First-principles data

Experimentally, InTaO4 (P2/c) has a volume of 11.98 Å³/atom (diffraction). Within r2SCAN, InTaO4 (Pbcn) is found to have a cell volume per atom of 11.9 Å³ per atom.

Within r2SCAN, Fe₆Ga (R-3m, No. 166) is found to have a site magnetic moment (max.) of 2.77 μ_B, a magnetization of 2.13 T, an abs(P(E_F)) of 22 % and a FM stabilisation energy against the most favourable competing order of 68 meV per magnetic atom.